Calculated properties

Q: What does r²SCAN-L give for cubic CuRh2V (space group Fm-3m)?
A: The formation energy is -0.28 eV per atom.

Task: estimate the SevenNet-0 (machine-learned potential) result for monoclinic CdGeLi2Se2Te2 (space group C2).
Answer: formation energy -0.65 eV per atom

Q: What does DFT (LDA) give for fluorite-type CoSi2 (space group Fm-3m)?
A: The volume is 12.3 Å³ per atom.
When it is measured, the volume is 12.87 Å³/atom (diffraction).

Q: What does AM05 give for tetragonal Ag2BaCaF2Te2 (space group P4mm)?
A: The mean electron effective mass is 0.22 electron masses.

Q: What does MGGAC give for triclinic GeO4Si (space group P1)?
A: The computed band gap is 5.68 eV.

Task: estimate the PET-OMat-S (machine-learned potential) result for cubic Nb4Rh4SbSn3 (space group P-43m) (+1% biaxial strain in the (111) plane).
Answer: energy relative to the unstrained cell 3.245 meV/atom and mean in-plane stress, positive in tension 2.517 GPa

Q: What does DFT (r2SCAN) give for tetragonal Ga3LaRh (space group I4mm)?
A: The density of states within about 0.2 eV of the Fermi level is 0.556 states/eV per atom.

Q: What does DFT (PBEsol) give for monoclinic AlHfMgN4Sc (space group P2/m)?
A: The volume is 10.3 Å³ per atom.

Task: estimate the DFT (PBEsol) result for Sc4Te7Se (space group P1).
Answer: formation energy -1.02 eV per atom

Q: What does DFT (PBEsol) give for hexagonal AuC2Nb4Si (space group P-6m2)?
A: The resistivity at 300 K is 50.4 μΩ cm.

Q: What does DFT (r2SCAN) give for orthorhombic InKS3 (space group Cmc21)?
A: The formation energy is -0.57 eV per atom.

Task: estimate the DFT (LDA) result for monoclinic CCdN2 (space group C2/m) (remark: doubtful: it includes the strain energy of another functional's geometry).
Answer: formation energy -0.06 eV per atom

Q: What does DFT (PBEsol) give for trigonal BaIn4O8Sr (space group P-31m)?
A: The volume is 17.4 Å³ per atom.

Task: estimate the EAM (force field) result for orthorhombic Ni2PdTi6W3 (space group Immm).
Answer: bulk modulus 165 GPa

Task: estimate the AM05 result for Ge2Si3 (space group P63/mmc).
Answer: volume 17.8 Å³ per atom

Q: What does MACE-MPA-0 (machine-learned potential) give for In3Ga2P2Sb3 (space group C2) (-0.8% biaxial strain in the (010) plane)?
A: The energy relative to the unstrained cell is 0.731 meV/atom and the mean in-plane stress, positive in tension is -0.501 GPa.

Q: What does DFT (PBEsol) give for hexagonal GeNiSc (space group P63mc)?
A: The computed band gap is 0.00 eV.

Task: estimate the rev-vdW-DF2 result for tetragonal LiSn2Y (space group I4/mmm).
Answer: density of states within about 0.2 eV of the Fermi level 0.363 states/eV per atom and mean Fermi velocity 6.075 10⁵ m/s

Q: What does hybrid DFT (HSE06) give for monoclinic BaBr2Cl2In2 (space group C2/m)?
A: The computed band gap is 3.11 eV.

Q: What does DFT (LDA) give for tetragonal AlAsPSb (space group P-4m2)?
A: The lowest optical phonon at the zone centre (negative if imaginary) is -83.34 cm⁻¹.

Q: What does DFT (LDA) give for cubic AsCu3Se4 (space group P-43m) (at 1 GPa)?
A: The lowest optical phonon at the zone centre (negative if imaginary) is 57.90 cm⁻¹.

Task: estimate the SevenNet-0 (machine-learned potential) result for hexagonal Ca2Cu2GeSi (space group P-6m2) (remark: without LO-TO splitting).
Answer: highest zone-center phonon frequency 291 cm⁻¹

Task: estimate the hybrid DFT (HSE06) result for monoclinic Au2Pt (space group C2/m) (+2.4% uniaxial strain along [100], other dimensions held).
Answer: computed band gap 0.00 eV

Q: What does WC give for monoclinic AlN2Sc (space group C2/m) (remark: doubtful: it includes the strain energy of another functional's geometry)?
A: The formation energy is -1.89 eV per atom.